r2SCAN+U predicts that triclinic AgCrO₄ (P1̄, no. 2) has an average volume per atom of 14 Å³ per atom.
r2SCAN gives VCoAs (Pnma) an average volume per atom of 13 Å³ per atom.
r2SCAN predicts that orthorhombic Sr₃Pd₃In (Cmcm, no. 63) has an average volume per atom of 26 Å³ per atom.
r2SCAN+rVV10 gives monoclinic CsZnBr₃ (C2/m, no. 12) an average volume per atom of 34 Å³ per atom.
HSE06 gives spinel CdIn₂O₄ (Fd3̄m, no. 227) an average volume per atom of 14 Å³ per atom. In the lab, CdIn2O4 (Fd-3m) shows a volume of 13.75 Å³/atom (diffraction).
r2SCAN predicts that tetragonal YCrO₄ (I4₁/amd, no. 141) has an average volume per atom of 13 Å³ per atom. In experiments on it, the volume is 13.17 Å³/atom (diffraction).
r2SCAN predicts that cubic PdSbSe (P2₁3, no. 198) has an average volume per atom of 22 Å³ per atom. In the lab, it shows a volume of 21.02 Å³/atom (diffraction).
PBEsol gives cubic Ni₇Ge (Fm3̄m, no. 225) an average volume per atom of 11 Å³ per atom.
r2SCAN predicts that rhombohedral Sb₂Te₃ (R3̄m, no. 166) has an average volume per atom of 34 Å³ per atom. Experiment gives it a volume of 31.97 Å³/atom (302 K, diffraction).
r2SCAN gives orthorhombic Sc₃Cu₄Ge₄ (Immm, no. 71) an average volume per atom of 16 Å³ per atom.
r2SCAN gives SrCaYRuO6 (P21) an average volume per atom of 13 Å³ per atom.
r2SCAN gives Cd5Te4S (I-4) an average volume per atom of 33 Å³ per atom.
r2SCAN gives orthorhombic Y₃AuAl₃ (Cmcm, no. 63) an average volume per atom of 23 Å³ per atom.
r2SCAN gives SrMo5O8 (P21/c) an average volume per atom of 12 Å³ per atom.
r2SCAN+D4 predicts that orthorhombic TeF₄ (P2₁2₁2₁, no. 19) has an average volume per atom of 15 Å³ per atom. Experimentally, it has a volume of 16.07 Å³/atom (diffraction).
r2SCAN+rVV10 predicts that rhombohedral MgSb₃O₆ (R3̄, no. 148) has an average volume per atom of 14 Å³ per atom.